Calculated properties

formula; space group; case; theory; remark; result; experiment
Pt2Sn3; P63/mmc; (0001) surface, 19.5 Å film; LDA; -; density of states within about 0.2 eV of the Fermi energy 0.403 states/eV per atom; -
rhombohedral MoSi7C8; R3m; nitrogen replacing carbon (site 5 of 8), 4.17% N; LDA; -; density of states within about 0.4 eV of the Fermi energy 0.157 states/eV per atom; -
tetragonal ZrTaC2; P4/mmm; under -1.6% of biaxial strain in the (001) plane; PBE; -; density of states within about 0.4 eV of the Fermi energy 0.251 states/eV per atom; -
trigonal MoPb2; P3212; -; PBEsol; -; calculated energy gap between occupied and unoccupied states 0.000 eV; -
Hf4Se3Te5; P3m1; Sb substituting for Te (site 1 of 5), 1 in 15; PBE+D3(BJ); -; ΔE_sub 1.3 eV; -
orthorhombic lead metastannate; Cmcm; neutral oxygen vacancy (site 2 of 2), 30-atom cell; r²SCAN+D3(BJ); -; "calculated widest gap in the density of states around EF 1.524 eV; calculated energy gap between occupied and unoccupied states 1.524 eV"; undoped PbSnO3 (Fd-3m): band gap 2.8 eV (powder, UV-vis diffuse reflectance)
beta-indium monoselenide; -; 2D sheet, 2 layers; PBE+D3(BJ); -; E_vac − E_VBM 5.7 eV; -
hexagonal Nb5VN6; P-6; -; PBEsol; -; heat of formation -1.3 eV/atom; -
monoclinic ordered In0.5Ga0.25Al0.25N; Cm; -; PBE; doubtful: it includes the strain energy of another functional's geometry; heat of formation -0.3 eV/atom; -
orthorhombic W2MoSi6 (001); C222; 19.7 Å film; LDA; -; "average nearest-neighbor distance 2.506 Å; film thickness measured between the outermost atomic centers 17.62 Å; shortest nearest-neighbor distance 2.419 Å"; -
trigonal WSSe; P-3m1; -; MACE-MPA-0+D3(BJ) (machine-learned potential); -; heat of formation -0.8 eV/atom; -
trigonal Ru9Hg3BC2; P-3m1; -; MS2; -; "density of states within about 0.4 eV of the Fermi energy 0.670 states/eV per atom; spin polarization near the Fermi level -6.00 %; max. atomic spin moment ms 0.607 μB"; -
rhombohedral HfZrCN; R3m; -; PBEsol; -; "density of states within about 0.2 eV of the Fermi energy 0.240 states/eV per atom; Fermi-surface average of vF 8.489 10⁵ m/s"; -
rocksalt lead telluride; Fm-3m; -; PBE; -; volume per atom 36 Å^3/atom; volume 33.73 Å³/atom (diffraction)
tantalum disilicide; -; slab model of the (0001) surface, about 9 Å thick, with Zr for the outermost Ta; PBEsol; -; "average nearest-neighbor distance 2.576 Å; vertical distance between the top and bottom atoms 6.918 Å; distance from a substituent to the closest unsubstituted atom of the slab 2.699 Å"; -
hexagonal RbAlGeO4; P63; -; PBE; -; "mean high-frequency relative permittivity 2.651; directionally averaged long-wavelength refractive index 1.628; refractive index difference ne − no -0.012"; -
InBi; -; (100) film, about 10 Å thick, with Sb for the outermost Bi; LDA; -; density of states within about 0.2 eV of the Fermi energy 0.346 states/eV per atom; -
orthorhombic yttrium orthoaluminate; Imma; neutral lithium interstitial, 40-atom cell, from the pure elements; r2SCAN; -; formation enthalpy 4.1 eV; -
zinc-blende SiGe; F-43m; (110) surface, 9.8 Å film, hydrogen-capped; PW91; doubtful: it includes the strain energy of another functional's geometry; E_surf with the bulk solid and H2 molecules as reference states 0.185 J m-2; -
Sn2SiGeO8; Immm; -; r2SCAN; -; "harmonic mean of the directional hole effective masses 1.375 m_e; Hill shear modulus 126.7 GPa; isotropic Young's modulus in the Voigt–Reuss–Hill (VRH) scheme 323.9 GPa; highest Γ-point phonon frequency of the simulation cell 834.7 1/cm; mixing enthalpy with respect to Cmmm SnGeO4 and Cmmm SnSiO4 3.107 meV/atom"; -
NaCl-type magnesium selenide (110); -; 9.7 Å film; PBEsol; doubtful: it includes the strain energy of another functional's geometry; E_surf 1.0 J m-2; -
HfZrO4; P21; (001) surface, 10.4 Å film; PBE0@PBE; -; E_vac − E_VBM 6.2 eV; -
AgLiTcCl6; R3; Zn substituting for Li, 1 in 4; PBE; doubtful: it includes the strain energy of another functional's geometry; ΔE_sub 1.2 eV; -
triclinic MnSb2F12; P-1; 2D sheet, 2 layers; r²SCAN+rVV10; -; conduction-band effective mass 0.73 m_e; -
orthorhombic ordered Sn0.5Ge0.5O2 (100); Cmmm; 6.5 Å film; PBE; -; calculated Eg^dir 1.207 eV; -
cubic ordered Nb0.5Ta0.5Mo (110); Fm-3m; 4.5 Å film; WC; doubtful: it includes the strain energy of another functional's geometry; E_surf 2.9 J m-2; -
Pb2ZrTiO6; P4/mmm; -; PBEsol; doubtful; conduction-band effective mass 0.27 m_e; -
6R-CaSi2; R-3m; (11-20) surface, 7.7 Å film; PBEsol; -; electron work function 3.6 eV; -
rocksalt silver chloride (001); Fm-3m; 16.8 Å film; HSE06@PBE; -; calculated VBM–CBM gap 2.5 eV; bulk AgCl (NaCl structure, Fm-3m): band gap 3.25 eV (indirect, at low temperature)
triclinic ordered Mg2.5Zn0.5Al2N4; P1; -; r2SCAN; doubtful; harmonic mean of the directional hole effective masses 1.915 m_e; -
trigonal Al6P5N; P31m; -; HSE06; -; "calculated widest gap in the density of states around EF 2.415 eV; calculated energy gap between occupied and unoccupied states 2.415 eV"; -
orthorhombic ordered Si0.25Ge0.75O2; Immm; boron replacing germanium (site 1 of 2), 16.7% B; mBJ; -; "total magnetization of the cell 1 μB; max. atomic spin moment ms 0.444 μB"; -